When MoS2Se2W (P-6m2, no. 187) (+0.5% biaxial strain in the (0001) plane) is calculated with PBE+D3(BJ), the unit cell dimension a is 3.227 Å, the c-axis lattice parameter is 12.43 Å, the mass per unit volume is 7.434 g/cc, the mean NN distance is 2.471 Å, the minimum first-shell coordination distance d_min of S is 2.423 Å and the maximum first-shell S–neighbour separation r_max is 2.423 Å.

When Ca3Gd2Mg3 (R-3m, no. 166) is calculated with DFT-PBEsol, the unit cell dimension a is 5.592 Å, the c-axis lattice parameter is 27.45 Å, the mass per unit volume is 3.402 g/cc, the mean NN distance is 3.247 Å, the minimum first-shell coordination distance d_min of Ca is 3.381 Å and the maximum first-shell Ca–neighbour separation r_max is 3.823 Å.

When CuLaS2 (P21/c, no. 14) (+1% uniaxial strain along [010]) is calculated with DFT-PBEsol, the unit cell dimension a is 6.472 Å, the unit-cell edge length b is 7.307 Å, the c-axis lattice parameter is 6.818 Å, the mass per unit volume is 5.543 g/cc, the mean NN distance is 2.449 Å and the minimum first-shell coordination distance d_min of La is 2.850 Å. Measurements on CuLaS2 (P21/c) find a = 6.619, b = 7.31, c = 6.926 Å (diffraction, on the paper's own axes). Measurements on unstrained CuLaS2 (monoclinic, P21/c) find a density of 5.3 g/cm³ (single crystal, X-ray density).

We ran DFT (LDA) on a sheet of Sb2SnTe4 and found that its unit cell dimension a is 4.268 Å, its mean NN distance is 3.024 Å and its geometric thickness (center to center of the outermost atoms) is 10.96 Å.

We ran PBE+D3(BJ) on Ga3InSe3Te (P3m1, no. 156) and found that its unit cell dimension a is 3.918 Å, its c-axis lattice parameter is 16.22 Å, its mass per unit volume is 5.300 g/cc, its mean NN distance is 2.542 Å, its minimum first-shell coordination distance d_min of Te is 2.634 Å and its maximum first-shell Te–neighbour separation r_max is 2.634 Å.

We ran PBE+D3(BJ) on MgO3Sn2 (P21/m, no. 11) (+2.4% uniaxial strain along [010]) and found that its unit cell dimension a is 5.964 Å, its unit-cell edge length b is 4.092 Å, its c-axis lattice parameter is 8.491 Å, its mass per unit volume is 5.007 g/cc, its mean NN distance is 2.080 Å and its minimum first-shell coordination distance d_min of Mg is 1.980 Å.

We ran DFT-PBE on Cr3O8W (Pm, no. 6) (-1.5% biaxial strain in the (001) plane) and found that its unit cell dimension a is 4.752 Å, its unit-cell edge length b is 2.897 Å, its c-axis lattice parameter is 9.649 Å, its mass per unit volume is 5.849 g/cc, its mean NN distance is 1.901 Å and its minimum first-shell coordination distance d_min of O is 1.844 Å.

When monoclinic Bi2Rh (-1.5% biaxial strain in the (001) plane) is calculated with DFT (r2SCAN), the unit cell dimension a is 6.851 Å, the unit-cell edge length b is 6.763 Å, the c-axis lattice parameter is 7.050 Å, the mass per unit volume is 11.81 g/cc, the mean NN distance is 2.700 Å and the minimum first-shell coordination distance d_min of Rh is 2.685 Å. In the lab, Bi2Rh (P21/c) shows a = 6.921, b = 6.795, c = 6.961 Å (on the paper's own axes). In the lab, unstrained Bi2Rh (α, P21/c) shows a density of 11.86 g/cm³ (pycnometric).

We ran DFT (r2SCAN) on CdZn4S5 (P3m1) and found that its unit cell dimension a is 3.862 Å, its c-axis lattice parameter is 31.98 Å, its mass per unit volume is 4.295 g/cc, its mean NN distance is 2.349 Å, its minimum first-shell coordination distance d_min of S is 2.322 Å and its maximum first-shell S–neighbour separation r_max is 2.531 Å.

When F6MgRb2Zn (P4/mmm, no. 123) (-0.75% biaxial strain in the (001) plane) is calculated with DFT-PBEsol, the unit cell dimension a is 4.051 Å, the c-axis lattice parameter is 8.213 Å, the mass per unit volume is 4.614 g/cc, the mean NN distance is 2.194 Å, the minimum first-shell coordination distance d_min of Rb is 2.865 Å and the maximum first-shell Rb–neighbour separation r_max is 2.886 Å.

When β-zirconium nitride iodide (-0.5% biaxial strain in the (0001) plane) is calculated with PBE+D3(BJ), the unit cell dimension a is 3.688 Å, the c-axis lattice parameter is 31.29 Å, the mass per unit volume is 6.274 g/cc, the mean NN distance is 2.461 Å, the minimum first-shell coordination distance d_min of N is 2.158 Å and the maximum first-shell N–neighbour separation r_max is 2.167 Å. Experimentally, unstrained ZrNI (FeOCl type, Pmmn) has a density of 5.31 g/cm³ (X-ray density, X-ray powder diffraction). Experimentally, unstrained ZrNI (R-3m) has a = 3.718, c = 31.381 Å (single crystal, single-crystal X-ray diffraction).

We ran DFT-PBEsol on O6SnSr2Ti (I4/m, no. 87) and found that its unit cell dimension a is 5.576 Å, its c-axis lattice parameter is 8.020 Å, its mass per unit volume is 5.831 g/cc, its mean NN distance is 2.089 Å, its minimum first-shell coordination distance d_min of Ti is 1.952 Å and its maximum first-shell Ti–neighbour separation r_max is 1.956 Å.

When Sn3S4Se2 (Cm) (-0.75% biaxial strain in the (001) plane) is calculated with PBE+D3(BJ), the unit cell dimension a is 19.19 Å, the unit-cell edge length b is 3.699 Å, the c-axis lattice parameter is 5.926 Å, the mass per unit volume is 5.071 g/cc, the mean NN distance is 2.607 Å and the minimum first-shell coordination distance d_min of Se is 2.681 Å.

When Ge5Si4Sn (R3m, no. 160) is calculated with DFT-PBEsol, the unit cell dimension a is 3.990 Å, the c-axis lattice parameter is 49.09 Å, the mass per unit volume is 4.373 g/cc, the mean NN distance is 2.414 Å, the minimum first-shell coordination distance d_min of Si is 2.378 Å and the maximum first-shell Si–neighbour separation r_max is 2.429 Å.

When C5Nb4Ta (R-3m, no. 166) is calculated with DFT-PBE, the unit cell dimension a is 3.169 Å, the c-axis lattice parameter is 38.83 Å, the mass per unit volume is 9.038 g/cc, the mean NN distance is 2.237 Å, the minimum first-shell coordination distance d_min of C is 2.232 Å and the maximum first-shell C–neighbour separation r_max is 2.252 Å.

We ran PBE+D3(BJ) on MgO2Sn (P4/nmm, no. 129) and found that its unit cell dimension a is 3.879 Å, its c-axis lattice parameter is 7.684 Å, its mass per unit volume is 5.028 g/cc and its mean NN distance is 2.061 Å.

We ran DFT-PBE on AlFeLu (Amm2, no. 38) and found that its unit cell dimension a is 8.571 Å, its unit-cell edge length b is 5.316 Å and its c-axis lattice parameter is 9.081 Å.

When IGZO (InGaZnO4) (R3m, no. 160) (+1% biaxial strain in the (0001) plane) is calculated with DFT-PBEsol, the unit cell dimension a is 3.348 Å, the c-axis lattice parameter is 25.50 Å, the mass per unit volume is 6.318 g/cc, the mean NN distance is 1.987 Å, the minimum first-shell coordination distance d_min of O is 1.933 Å and the maximum first-shell O–neighbour separation r_max is 2.204 Å. As measured, InGaZnO4 (R-3m) has a density of 6.1 g/cm³ (single crystal, epitaxial film, X-ray reflectivity).

When O5SnW (Pmn21, no. 31) is calculated with DFT-PBEsol, the unit cell dimension a is 3.797 Å, the unit-cell edge length b is 3.858 Å, the c-axis lattice parameter is 13.45 Å, the mass per unit volume is 6.446 g/cc, the mean NN distance is 1.887 Å and the minimum first-shell coordination distance d_min of O is 1.787 Å.

When HfO6SnSr2 (I4/m, no. 87) (-3% biaxial strain in the (001) plane) is calculated with DFT-PBEsol, the unit cell dimension a is 5.531 Å, the c-axis lattice parameter is 8.396 Å, the mass per unit volume is 7.350 g/cc, the mean NN distance is 2.136 Å, the minimum first-shell coordination distance d_min of Sr is 2.555 Å and the maximum first-shell Sr–neighbour separation r_max is 2.765 Å.

We ran PBE+D3(BJ) on 1T-tantalum diselenide (-0.75% biaxial strain in the (0001) plane) and found that its unit cell dimension a is 3.412 Å, its c-axis lattice parameter is 6.165 Å, its mass per unit volume is 9.052 g/cc, its mean NN distance is 2.591 Å, its minimum first-shell coordination distance d_min of Se is 2.591 Å and its maximum first-shell Se–neighbour separation r_max is 2.591 Å. Experiment gives unstrained TaSe2 (1T, P-3m1) a density of 8.569 g/cm³. Experiment gives unstrained TaSe2 (P-3m1) a = 3.47, c = 6.256 Å (3 K, neutron powder diffraction).

We ran DFT-PBEsol on Fe2SSe (P-6m2) (at 2 GPa) and found that its unit cell dimension a is 3.351 Å, its c-axis lattice parameter is 5.158 Å, its mass per unit volume is 7.373 g/cc, its mean NN distance is 2.297 Å, its minimum first-shell coordination distance d_min of S is 2.268 Å and its maximum first-shell S–neighbour separation r_max is 2.268 Å.

When CsF6NiRh (Imma, no. 74) is calculated with PBE+U, the unit cell dimension a is 7.381 Å, the unit-cell edge length b is 7.431 Å and the c-axis lattice parameter is 10.59 Å.

When Zr3Se2S4 (P-1) (+1% biaxial strain in the (001) plane) is calculated with r2SCAN+D3(BJ), the unit cell dimension a is 6.484 Å, the unit-cell edge length b is 6.484 Å, the c-axis lattice parameter is 7.007 Å, the mass per unit volume is 4.282 g/cc, the mean NN distance is 2.595 Å and the minimum first-shell coordination distance d_min of Se is 2.696 Å.